MACE-MPA-0 (machine-learned potential) predicts that ZnHgMg$_{2}$Te$_{2}$S$_{2}$ (Fmm2, orthorhombic) has a formation energy per atom of -0.7 eV atom⁻¹.
optB88-vdW predicts that Hg$_{7}$MgSSe$_{7}$ (P3m1, trigonal) (remark: doubtful: it includes the strain energy of another functional's geometry) has a formation energy per atom of -0.3 eV atom⁻¹.
optB88-vdW predicts that HfLaC (Pmmn, orthorhombic) has a formation energy per atom of -0.5 eV atom⁻¹.
r²SCAN predicts that ilmenite-type VCuO$_{3}$ (R$\bar{3}$, rhombohedral) has a formation energy per atom of -2.0 eV atom⁻¹.
vdW-DF2 predicts that In$_{4}$IrCuSr$_{2}$ (Amm2, orthorhombic) has a formation energy per atom of -0.4 eV atom⁻¹.
PBEsol gives AgNa$_{2}$LiI$_{4}$ (I$\bar{4}$2m, tetragonal) a formation energy per atom of -1.1 eV atom⁻¹.
LDA predicts that SrGeF$_{6}$ (R$\bar{3}$, rhombohedral) (remark: doubtful: it includes the strain energy of another functional's geometry) has a formation energy per atom of -3.3 eV atom⁻¹.
HSE06 predicts that Al$_{4}$Cd$_{3}$ZnAs$_{4}$O$_{4}$ (P1, triclinic) has a formation energy per atom of -1.0 eV atom⁻¹.
PBEsol predicts that HfNa$_{2}$Cl$_{4}$Br$_{2}$ (I4/m, tetragonal) has a formation energy per atom of -1.8 eV atom⁻¹.
BEEF-vdW predicts that ZnAgRbS$_{2}$ (C2/c, monoclinic) has a formation energy per atom of -0.8 eV atom⁻¹.
HSE06 predicts that AlGaCaS$_{4}$ (Cmcm, orthorhombic) has a formation energy per atom of -1.4 eV atom⁻¹.
r²SCAN gives RhCuMo$_{2}$ (P4/mmm, tetragonal) a formation energy per atom of 0.1 eV atom⁻¹.
HSE06+D3(BJ) predicts that TiWS$_{2}$Se$_{2}$ (P3m1, trigonal) has a formation energy per atom of -1.0 eV atom⁻¹.
PBEsol gives InCuSn$_{2}$ (P4/mmm, tetragonal) a formation energy per atom of 0.2 eV atom⁻¹.
PBEsol predicts that Au$_{2}$TeS (Cmc2$_{1}$, orthorhombic) has a formation energy per atom of 0.1 eV atom⁻¹.
r²SCAN gives NiCo$_{2}$Ru$_{2}$ (P2/m, monoclinic) (remark: doubtful) a formation energy per atom of 0.1 eV atom⁻¹.
HSE06 gives TlCu$_{2}$Mg$_{3}$ (P4/mmm, tetragonal) a formation energy per atom of -0.1 eV atom⁻¹.
rVV10 predicts that In$_{2}$Mg$_{2}$S$_{2}$Se$_{3}$ (P$\bar{3}$m1, trigonal) has a formation energy per atom of -0.9 eV atom⁻¹.
SCAN+rVV10 predicts that MoPd2 (Immm) (remark: doubtful: it includes the strain energy of another functional's geometry) has a formation energy per atom of -0.1 eV atom⁻¹.
PET-OMat-S (machine-learned potential) gives Zn$_{3}$AuCdRh (I4/mmm, tetragonal) a formation energy per atom of -0.2 eV atom⁻¹.
PET-OMat-S (machine-learned potential) predicts that Al$_{4}$Co$_{3}$Pt (P4/mmm, tetragonal) has a formation energy per atom of -0.7 eV atom⁻¹.
r²SCAN gives ZnAg$_{2}$GeSeTe$_{3}$ (Cm, monoclinic) a formation energy per atom of -0.2 eV atom⁻¹.
LDA predicts that SnTiS$_{4}$ (I$\bar{4}$, tetragonal) has a formation energy per atom of -0.7 eV atom⁻¹.
TPSS predicts that Au$_{2}$Mn (I4/mmm, tetragonal) (remark: doubtful: it includes the strain energy of another functional's geometry) has a formation energy per atom of -0.1 eV atom⁻¹.
PBEsol predicts that Cd$_{5}$SrO$_{6}$ (C2/m, monoclinic) has a formation energy per atom of -1.4 eV atom⁻¹.
MACE-MPA-0 (machine-learned potential) gives La$_{3}$As$_{2}$Bi (P$\bar{3}$m1, trigonal) a formation energy per atom of -1.4 eV atom⁻¹.
r²SCAN gives Sr$_{5}$BaSSe$_{3}$Te$_{2}$ (Cm, monoclinic) a formation energy per atom of -2.3 eV atom⁻¹.
MACE-MPA-0 (machine-learned potential) predicts that NbSrO$_{3}$ (Imma, orthorhombic) has a formation energy per atom of -2.9 eV atom⁻¹.
MACE-MPA-0 (machine-learned potential) gives Sn$_{5}$InNi$_{6}$ (R32, rhombohedral) a formation energy per atom of -0.2 eV atom⁻¹.
r²SCAN gives Zn$_{2}$MgSe$_{2}$Te (Imm2, orthorhombic) a formation energy per atom of -0.9 eV atom⁻¹.
OFR2 predicts that ZnNi$_{2}$IrB (P4/mmm, tetragonal) has a formation energy per atom of -0.2 eV atom⁻¹.
r²SCAN gives L21 Co$_{2}$FeGe a formation energy per atom of -0.2 eV atom⁻¹. Measurements on it find a formation enthalpy of -46.39 kJ/mol, or -0.1202 eV/atom (powder, 298 K, high-temperature direct synthesis calorimetry).